PbAl2O4 (P1): theory against experiment

Volume: calculated: a learned potential, on a structure that the potential relaxed and DFT didn't, by a learned potential, on a structure that it relaxed and DFT didn't 14.72 Å³/atom | lab: 14.14 Å³/atom (diffraction)